Calculated properties

Formula & Symmetry & System & Method & Remark & Result & experiment \\
\hline
monoclinic Li2GeSe3 & Cc & - & DFT-HSE06 & doubtful: it includes the strain energy of another functional's geometry & formation energy per atom -0.89 eV atom⁻¹ & - \\
trigonal GaAlP2 & P3m1 & +1% biaxial strain in the (0001) plane & PET-MAD-S 1.6 (machine-learned potential) & - & mean atomic volume 20.8 Å³/atom & - \\
tetragonal MoW & P4/nmm & - & DFT (LDA) & - & D(E) averaged from about 0.2 eV below to about 0.2 eV above E_F 0.551 states/eV per atom; average Fermi velocity 4.972 10⁵ m/s & - \\
orthorhombic Ni2AgPt4 & Imm2 & - & DFT-PBEsol & - & D(E) averaged from about 0.2 eV below to about 0.2 eV above E_F 1.485 states/eV per atom; spin polarisation near the Fermi level -36.60 %; largest single-site spin moment (m_max) 0.705 μB & - \\
orthorhombic C4H6N2S2Si & Pmmn & - & HSE06+D3 & - & mean atomic volume 14.0 Å³/atom & - \\
WV2S2Se4 & P3m1 & +4.5% shear strain between [11-20] and [1-100] & HSE06+D3(BJ) & - & largest single-site spin moment (m_max) 1.248 μB & - \\
tetragonal CaMg2Ag4 & I4/mmm & - & PBEsol+D3 & - & mean atomic volume 19.4 Å³/atom & - \\
MgTa2O6 & P42/mnm & -1.5% biaxial strain in the (001) plane & DFT-HSE06 & - & calculated bandgap 4.54 eV & MgTa2O6 (P42/mnm): optical gap = 4.28 eV (at an unstated temperature, from the absorption edge in transmission, on a single crystal) \\
trigonal SrCaCu2As2 & P-3m1 & - & WC & doubtful: it includes the strain energy of another functional's geometry & formation energy per atom -0.83 eV atom⁻¹ & - \\
CaInAlSe4 & I-4 & -1% biaxial strain in the (100) plane & DFT-PBEsol & - & strain energy 0.938 meV/atom; mean in-plane stress (negative in compression) -0.513 GPa & - \\
NaCoRhF6 & P312 & - & PET-OMat-S (machine-learned potential) & - & bulk modulus 38 GPa & - \\
Ni3In2Se2 shandite & - & +1% uniaxial strain along [1-100] & PET-OMAD-S (machine-learned potential) & - & strain energy 0.460 meV/atom; axial stress under uniaxial loading (tensile positive) 0.878 GPa & - \\